DFT results

PBE+U predicts that Ce3O8Zr (P4/mmm) has an electron band mass of 3.20 m_0.
In the lab, Co4N (Pm-3m) shows an ordered moment of 1.75 μB (film, for Co, 17 K, polarised neutron reflectivity at 0.5 T). PBEsol gives Co4N (Pm-3m) a N(E) within ~0.2 eV of EF of 1.375 states/eV per atom, a spin polarisation in the vicinity of the Fermi level of -80.74 % and a maximum spin magnetic moment on a single atom of 1.926 Bohr magnetons.
PBEsol predicts that GeSi4Sn3 (R3m) (+1.6% biaxial strain parallel to (0001)) has a lattice parameter along the a axis of 4.189 Å, a c-axis length of 40.85 Å, a D_calc of 4.343 g/cm3, a mean nearest-neighbour distance of 2.502 Å, a minimum first-shell coordination distance d_min of Si of 2.352 Å and a longest center-to-vertex distance in the Si coordination polyhedron of 2.588 Å.
In experiments on InSe (rhombohedral, R3m), the smallest direct gap is 1.35 eV. HSE06@PBE predicts that monoclinic InSe has a computed minimum vertical band gap of 1.665 eV.